Computed values

Ni3Fe (Pmmn), (100) surface, 8.1 Å film; PBE; density of states within about 0.2 eV of the Fermi energy: 1.095 states/eV per atom; spin polarisation in the vicinity of the Fermi level: -67.00 %; highest spin magnetic moment among all atomic sites: 2.940 μ_B
monoclinic Cd$_4$ZnS$_5$ (Cm); Stillinger-Weber (force field); volume: 23.7 A^3/atom
tetragonal Mg$_2$CdZnO$_4$(110) (P4mm), 8.9 Å slab; PBE; mean nearest-neighbour (NN) spacing: 2.100 Å; vertical distance between the film's topmost and bottommost nuclei: 7.196 Å; shortest interatomic distance d$_{min}$: 2.007 Å
monoclinic In$_4$TeSe$_2$S (Pm), nanosheet, 1-layer; LAK (remark: doubtful); ionisation energy: 6.14 eV
rutile germanium dioxide(100), 6.6 Å slab; MACE-MPA-0 (machine-learned potential); surface energy γ: 0.90 J/m2
orthorhombic CaF$_2$ (calcium fluoride) (Pnma), (001) surface, 7.0 Å slab; LDA; calculated band gap: 6.82 eV [expt.: bulk CaF2 (Fm-3m): band gap = 12.0 eV]
orthorhombic Sc$_5$InN$_6$ (Cmmm); vdW-DF-cx (remark: doubtful: it includes the strain energy of another functional's geometry); formation enthalpy: -1.97 eV/atom
SnGeO4 (Cmmm), Sb substituting for Sn, 1 in 4; PBEsol+U; calculated largest energy gap near the Fermi level: 0.453 eV; calculated gap between the highest occupied and lowest unoccupied levels: 0.000 eV
cubic Mn$_3$Al(110) (Fm-3m), 4.0 Å slab; PBE (remark: not the ground state; doubtful); mean nearest-neighbour (NN) spacing: 2.379 Å; vertical distance between the film's topmost and bottommost nuclei: 2.782 Å; shortest interatomic distance d$_{min}$: 2.325 Å
orthorhombic CuSn$_4$(110) (Ccce), 5.7 Å slab; PBE (remark: doubtful); density of states within about 0.2 eV of the Fermi energy: 0.412 states/eV per atom
BiSbTe$_3$, Sn-on-Bi substitution in a sheet, 1-in-4 replacement; LAK; E$_{vac}$ − E$_F$: 5.06 eV
trigonal SiGe$_3$(11-20) (P3m1), slab thickness 4.0 Å, H-passivated; r2SCAN; ionisation energy: 5.65 eV
FeB-type titanium monosilicide(100) (Pnma), 9.8 Å slab; LDA (remark: doubtful: it includes the strain energy of another functional's geometry); surface energy γ: 2.62 J/m2
monoclinic SnSSe (C2/m), nanosheet, 1-layer; rev-vdW-DF2; calculated band gap: 0.89 eV [expt.: SnSSe (alloy, P-3m1): band gap = 1.59 eV (nanostructure, diffuse reflectance)]
rhombohedral LiGaS$_2$ (lithium thiogallate) (R3m), (11-20) surface, 9.0 Å slab; HSE06@PBE; calculated smallest direct gap: 2.949 eV [expt.: bulk LiGaS2 (Pna21): band gap = 3.93 eV (300 K, optical absorption)]
InGa3As3Sb (Cm); rSCAN (remark: doubtful: it includes the strain energy of another functional's geometry); formation enthalpy: -0.37 eV/atom
monoclinic GaAlSb$_2$ (Cm); rev-vdW-DF2; calculated band gap: 0.00 eV
hexagonal MoNbSe$_4$ (P-6m2), Bi-on-Mo substitution, 1-in-4 replacement; PBE+D3(BJ); lattice constant a: 3.455 Å; c lattice constant: 12.40 Å; average nearest-neighbor distance at the 6-coordinate dopant site: 2.783 Å; ΔV/V (per-atom volumes): 4.843 %
Al2PN (P-4m2); PET-OMAD-S (machine-learned potential); ΔE$_{mix}$ vs. F-43m AlN and F-43m AlP: 259.0 meV per atom
SnGeS2 (Pmn21), Se substituting for S (next to 3 Sn), 1 in 16; PBEsol; calculated largest energy gap near the Fermi level: 0.651 eV; calculated gap between the highest occupied and lowest unoccupied levels: 0.651 eV
orthorhombic Ba$_2$TeS$_5$ (Cmm2); r2SCAN; calculated band gap: 1.42 eV
monoclinic CdZn$_3$O$_4$ (Cm); HSE06@PBE; calculated smallest direct gap: 1.967 eV [expt.: CdZn3O4 (alloy, P63mc): band gap = 2.46 eV (film, near-band-edge luminescence)]
NbRu2Al (Fm-3m), (110) surface, 4.3 Å film; r2SCAN+rVV10; E$_{vac}$ − E$_F$: 4.61 eV
cubic Y$_4$Bi$_3$Sb (Pm-3m), neutral Sb vacancy, supercell size: 32 atoms, reference: pure elements; r2SCAN; defect formation energy: 3.75 eV
ZrC (zirconium carbide), (001)-oriented film, ~12 Å thick, outermost Zr replaced by Nb; PBEsol; calculated band gap: 0.00 eV
Al$_4$InGaSe$_6$, nanosheet; PBE0@PBE; calculated band gap: 3.39 eV
InGa2Al2As5 (Imm2); LDA; m$_e$*: 0.05 mₑ
Co2NiSi6 (P-3m1); optB88-vdW; density of states within about 0.4 eV of the Fermi energy: 0.245 states/eV per atom
Al7P2As2Sb3 (Cm), Se substituting for As (site 1 of 2), 1 in 6; PBEsol; substitutional energy: 0.20 eV
orthorhombic CsRbB$_2$C$_{14}$ (Imm2); PBEsol; volume: 14.2 A^3/atom
Na2Se3 (Cmc21); PET-OMat-S+D3(BJ) (machine-learned potential); highest Γ-point phonon frequency of the simulation cell: 236.6 cm^-1
cubic BaSrTiSnO$_6$ (F-43m); PBEsol; lattice constant a: 8.042 Å